Formula  Symmetry  Case  Functional  Remark  Result  lab value
gaseous InMePh⁻  -  singlet, anion of: methyl(phenyl)indium  ωB97X-D3(BJ)  -  In partial atomic charge (Hirshfeld) -0.09 e; Hirshfeld fragment charge of the CH3 ligand -0.40 e; Hirshfeld charge on the phenyl ligand -0.51 e  -
wurtzite Al0.67Sc0.33N(0001) film sandwiched between two Pt(111) electrodes under short-circuit boundary conditions  -  8 cation planes thick, ordered alloy with zigzag chains of the rarer cation, fcc Pt strained to fit the film, abrupt single-domain model, with Al in place of all the outermost cations at its top interface, polarized away from the top interface  PBEsol on r2SCAN+rVV10 geometries  not checked against measurements  out-of-plane internal field E_int in the film (positive if parallel to the polarization) 1.2 MV/cm  -
reaction Rh(acac)(CO)2* → Rh(CO)2* + acac* on Rh(111) precovered with 23.5 B per nm²  -  1.57 nm² cell, acac: acetylacetonate  harmonic transition-state theory on RPBE//rev-vdW-DF2  the layer has a lower arrangement that the search missed; the saddle has no imaginary mode on a rigid slab; the surface itself rearranges; the search may have missed a lower arrangement of the layer; may be too fast, as any rise to the separated fragments isn't counted  log10 of the reactive sticking coefficient at 300 °C -13.5  -
one Cr atom on suspended single-layer 1H-MoSe2 with one O substituting for Se on the upper side  -  at the saddle point for penetration through the sheet  r2SCAN+rVV10  -  height relative to the layer mid-plane (negative below) -0.20 Å; Bader charge of Cr 0.92 e; Hirshfeld spin population of Cr, N↑ − N↓ 2.00 μ_B; net spin moment 2 μ_B; nearest-neighbor Cr–O distance 2.15 Å; nearest-neighbor Cr–Se distance 2.39 Å  -
gas-phase dissociation TaCl(OMe)⁺ → Ta(OMe)⁺ + Cl  -  -  ωB97M-V//ωB97X-D3(BJ)  not checked against measurements; a ground state's spin is unsure  dissociation energy D_0 4.76 eV  -
orthorhombic IrIn3  Pnma  unit cell chosen so that c < a < b  r2SCAN  -  lattice constant a 7.483 Å; b lattice parameter 8.358 Å; unit-cell parameter c 5.350 Å  a = 7.456, b = 8.314, c = 5.313 Å (single crystal, 295 K, single-crystal X-ray diffraction, on the paper's own axes)
gas-phase reaction SnH3I → SnH2 + HI  -  -  PBE0-D3(BJ)  -  imaginary frequency of the transition state (absolute value) 395 cm^-1; dTS(Sn-H), breaking bond 1.883 Å; dTS(Sn-I), breaking bond 3.100 Å; r‡(I···H), forming 1.887 Å  -
dimerized silicon (100)-(2×1) with one Si–H bond per dimer atom  -  reaction Si-H* + SiH4 → Si-SiH3* + H2 (ligand exchange on a hydrogen-ended surface), cell area 1.18 nm²  transition-state theory on HSE06-D3(BJ)//r2SCAN+rVV10 with a ωB97M-V cluster correction  not checked against measurements  log_10 k(300 °C) for barrier crossing by the adsorbed reactant (k in s⁻¹) -12.6; log_10 k(400 °C) for barrier crossing by the adsorbed reactant (k in s⁻¹) -9.0  -
near-surface outward diffusion of atomic H in the Si-terminated TaSi2(10-12) slab  -  initial state: most stable subsurface site down to 2.15 Å, final state: most stable surface site, 1.0 H atoms nm⁻²  RPBE on rescaled rev-vdW-DF2 geometries  not checked against measurements  overall activation barrier Ea (not ZPE-corrected) 0.13 eV  -
the reaction AlH(CH3)2Br* + ScBr2* → Al(CH3)2Br* + ScHBr2* on Al/Sc-terminated Al3Sc(111)  -  -  rev-vdW-DF2  this method missed its lab check; the saddle is only one stage's, and another may be higher; the barrier may be too low, as DFT didn't follow the whole path; DFT didn't follow the whole path; the top lies below the separated reactants or products  transition-state energy relative to the separately adsorbed reactants -0.04 eV  -
4H-SiC  -  interstitial C, total magnetic moment 2 μB for q = 0 and 1 μB for q = -1, metastable configuration at q = 0  r2SCAN + one-dimensional multiphonon theory with HSE06 coupling  such values missed their lab check badly, and real capture can be far faster  σn (direct multiphonon, 300 K, q = 0) 4.5e-15 cm²  -
amorphous Si3N4, surface groups: 4.3 NH2/nm² + 4.3 NH/nm²  -  reaction [C5H7O2]* + Ru(EtCp)(dmpd) → dmpd* + [C5H7O2]Ru(EtCp) (Ru(EtCp)(dmpd) = (2,4-dimethylpentadienyl)(ethylcyclopentadienyl)ruthenium) at a full inhibitor layer of acetylacetone (enol) (bound by Hacac + NH2* → C5H7O2* + NH3; 3.4 per nm²), less one molecule per cell,, surface cell area 1.16 nm²  r2SCAN+rVV10  not checked against measurements; crowded by its periodic images; from a constrained structure, not a true saddle; its edge-sharing tetrahedra may be unusually reactive; one patch of a glass that a learned potential made; the slab has a lower form  Ea from the adsorbed state 7.19 eV  -
gas-phase reaction Al(CH3CH(CH2)CH3)2Cl → Al(CH3CH(CH2)CH3)(CH3)Cl + CH3CHCH2  -  -  PBE0-D3(BJ)  the same calculation in ωB97M-V missed its lab check on main-group barriers  one-step enthalpy of activation, 298 K 142.7 kJ mol⁻¹; activation entropy at 298 K and 1 bar (one step) -12 J/(mol K)  -
wz-GaN with Sc on 41.7% of all cation sites, ordered into alternate cation layers along c  -  Ga28Sc20N48 cell at its equilibrium lattice parameters  r2SCAN+rVV10  -  mean in-plane Born effective charge of Sc (plane normal to c) 3.14 e; mean BEC of Sc along c 3.22 e; mean in-plane Born effective charge of Ga (plane normal to c) 2.76 e; mean BEC of Ga along c 2.80 e; mean in-plane Born effective charge of N (plane normal to c) -2.91 e; mean BEC of N along c -2.98 e  -
amorphous SiO2 with an OH coverage of 4.1 nm⁻²  -  etch step (*O)2SiF2 + HCl(g) → (*O)SiClF2 + *OH (HCl breaking the Si-O back bond; once the site has reacted with 1 HF), bonded neighbors of one Si in the initial state: F (1.57 Å), F (1.58 Å), O (1.59 Å), O (1.61 Å), lateral cell area 1.45 nm²  transition-state theory on ωB97M-V//r2SCAN+rVV10 with a CCSD(T) cluster correction  r2SCAN+rVV10 missed its lab check on barriers; one patch of a glass that a learned potential made; one site of one small amorphous model; the surface is metastable, as it has a lower form  log10(rate/s⁻¹) per free site, from the gas at 1 Torr and 25 °C -18.2; log10(rate/s⁻¹) per free site, from the gas at 1 Torr and 250 °C -9.4; log10(rate/s⁻¹) per free site, from the gas at 1 Torr and 600 °C -4.6; base-10 logarithm of the forward rate constant in s⁻¹ at 25 °C, with the adsorbed state as the initial state -14.4; base-10 logarithm of the forward rate constant in s⁻¹ at 250 °C, with the adsorbed state as the initial state -3.2; base-10 logarithm of the forward rate constant in s⁻¹ at 600 °C, with the adsorbed state as the initial state 2.8  -
ferroelectric orthorhombic HfO2  -  interstitial Zr (Zr(i)) diffusion, path: the lowest for long-range travel along one line, charge +4  HSE06  depends on the cell's size; not checked against measurements  migration barrier 2.87 eV  -
reaction of the silicon oxynitride model cluster Si(OSiH3)2(NH2)-OSiH3 with aqueous F⁻ to break the Si–O bond  -  3 added explicit waters, c(etchant) = 1 mol/L, along the associative path  LC-ωPBE-D3(BJ)/SMD//B3LYP-D4  this method missed its lab check  G(reactant complex) − G(separated reactants) at 25 °C 44.3 kJ mol⁻¹; free energy of the adduct intermediate relative to the isolated reactants at 25 °C 36.5 kJ mol⁻¹; Gibbs energy at 25 °C of the second transition state, where the silicon–oxygen bond breaks, referenced to infinitely separated reactants 82.3 kJ mol⁻¹; Gibbs free energy of the product complex relative to the separated reactants at 25 °C 16.0 kJ mol⁻¹  -
gas-phase reaction Hf(N(CH3)2)3Cp + Si(NH2)4 → Hf(NHSi(NH2)3)(N(CH3)2)2Cp + HN(CH3)2  -  second reactant: a molecular model of an amino group; surface modeled: silicon nitride  PW6B95-D3(BJ)//ωB97X-D3(BJ)  not checked against measurements; another of the model's groups binds in the highest saddle, which may lie too low  activation enthalpy at 298 K relative to the separated reactants on the singlet surface -7.9 kJ mol⁻¹  -
dissociation of SnH(NH2)2 into Sn(NH2)2 and H in the gas phase  -  -  B2GP-PLYP-D3(BJ)//ωB97X-D3(BJ)  not checked against measurements  BDE at 0 K 0.91 eV  -
monoclinic InGaZnO4  P2/m  interstitial O, Ga and Zn ordered in rows, charge +1, spin 1/2, about Cs symmetry, nucleus: In with 6 O at 2.14 to 2.26 Å, 5.71 Å from the atom with the most spin, mean of 2 alike  r2SCAN on HSE06 geometries  the state is in doubt; the isotropic part lacks core polarization  isotropic part of the ¹¹⁵In hyperfine interaction -16.0 MHz; ¹¹⁵In anisotropic HF coupling A_aniso (A∥ = A_iso + 2A_aniso) 0.75 MHz  -
In-Ga-Zn oxide (amorphous, 4:1:1 metal atomic ratio)  -  O atom (bonded to 3 In and 1 Zn; 3.46 Å from the defect) at interstitial H (charge -1; as a hydroxyl; nearest metals Ga at 2.3 Å, In at 2.4 Å, In at 2.6 Å, Zn at 2.7 Å and In at 2.7 Å)  LAK on r2SCAN geometries  such values missed their lab check; a learned potential made the glass; metals trap two of the electrons, and in HSE06 such forms are almost never as stable as charge +1  C_Q(¹⁷O) 2.45 MHz  -
Ni substituting for one Cu atom at a depth of 2.5 Å in Cu(110)  -  -  rev-vdW-DF2  -  Ni height above the topmost atoms of the clean surface -2.47 Å; Δr(Ni) relative to the lattice site 0.00 Å; closest nickel–copper contact distance 2.45 Å; Bader charge on Ni -0.07 e; maximum host-atom displacement 0.02 Å  -
cubic BN  -  C-vacancy pair (C(B)–V(N)), most stable geometry for each charge state  HSE06  the pair may not be bound; not checked against measurements  trap level Et − Ev (2+/+) 2.53 eV; linear pressure coefficient of ε(+2/+1) − E_VBM -9 meV/GPa; pressure coefficient of EC − ε(+2/+1) 12 meV/GPa  -
rutile GeO2  P42/mnm  vacancy-vacancy pair (V(Ge)–V(O)), charge -1, spin 1/2, about Cs symmetry, nucleus: Ge with 6 O at 1.75 to 1.99 Å, 4.3 Å from the atom with the most spin  r2SCAN on HSE06 geometries  -  germanium-73 quadrupole coupling constant (QCC) 24.5 MHz; ∫(ρ↑ − ρ↓) dV over the atom's Voronoi cell -0.001 electrons  -
gas-phase dissociation SnH(NMe2) → Sn(NMe2) + H  -  -  ωB97M-V//ωB97X-D3(BJ)  not checked against measurements  BDE at 0 K 2.72 eV  -
beta-Ga2O3  C2/m  interstitial N, charge 0, spin 1/2, about C1 symmetry, nucleus: Ga with 1 N at 1.94 Å and 5 O at 1.95 to 2.15 Å, 1.94 Å from the atom with the most spin  HSE06  the isotropic part lacks core polarization  smallest-magnitude principal value of the ⁶⁹Ga hyperfine tensor -106 MHz; ⁶⁹Ga A-tensor eigenvalue of intermediate magnitude -111 MHz; ⁶⁹Ga principal hyperfine coupling constant (largest in magnitude) -114 MHz  -
gaseous In(MeCp)  -  name: (methylcyclopentadienyl)indium  ωB97M-V//ωB97X-D3(BJ)  -  C 2p character of the vertically ionized orbital 87 %; In 5p character of the vertically ionized orbital 6 %; H 1s character of the vertically ionized orbital 4 %; root-mean-square radius of the orbital emptied on vertical ionisation 1.9 Å  -
clean (111) surface of iridium  -  surface Ir atom (bonded to 9 Ir, and to Cl of the adsorbate; level with the adsorbate-free surface's top heavy atom; one of 4 alike) beside reacted SiMe2Cl2 (split into C2H6ClSi (on Ir) and Cl (on Ir)), at a coverage of 0.98/nm²  r2SCAN on r2SCAN+rVV10 geometries  other products may be lower  ground-state partial charge on Ir from Bader analysis 0.04 e; final-state Bader charge of Ir, including the core-hole charge -0.11 e; range of initial-state Ir 4f7/2 core-level shifts among like atoms (max − min) 0.10 eV  -
the 180° domain wall on (21-30) in wurtzite AlN  -  an IDB* with a kink every 2½ cells, whose step moves those kinks, at +4% biaxial strain across the polar axis  r2SCAN  not checked against measurements  domain-wall energy 226.4 mJ/m²; energy barrier for domain-wall motion by one step, per unit area 130.8 mJ/m²; polarization difference across the domain wall 232.7 μC/cm²  -
isolated Rh atom on a suspended pristine 1T-HfS2 monolayer  -  -  RPBE on r2SCAN+rVV10 geometries  not checked against measurements  energy barrier for passing through the monolayer from the landing site 2.41 eV  -
amorphous gallium zinc oxide with an atomic Ga:Zn ratio of 1:5  -  Zn atom (bonded to 4 O; 3.96 Å from the defect) at interstitial H (charge +1; as a hydroxyl; nearest metals Zn at 2.4 Å, Zn at 2.5 Å, Zn at 2.5 Å, Zn at 2.6 Å and Zn at 2.6 Å)  r2SCAN  such values missed their lab check; a learned potential made the glass  electric quadrupole interaction constant C_Q(⁶⁷Zn) 24.1 MHz; ηQ 0.39  -
wurtzite AlN with 8.33% Er on the cation sublattice  -  stress-free, one Al44Er4N48 SQS, homogeneous ferroelectric reversal along the path through the layered-hexagonal nonpolar reference  r2SCAN+rVV10  4f levels left out  volume per cation site at the transition state 20.60 Å^3; ratio of lattice constants c/a at the transition state 1.284; calculated bandgap energy (at the transition state) 3.37 eV  -